Calculated properties

SiC in P-6m2, hexagonal, biaxially strained by +2.4% in the (0001) plane / GFN1-xTB (tight binding) (remark: without LO-TO splitting) / highest optical phonon frequency at Γ: 768 cm⁻¹; vs experiment: unstrained SiC (3-layer polytype, F-43m): highest zone-centre phonon = 795 cm⁻¹ (Raman)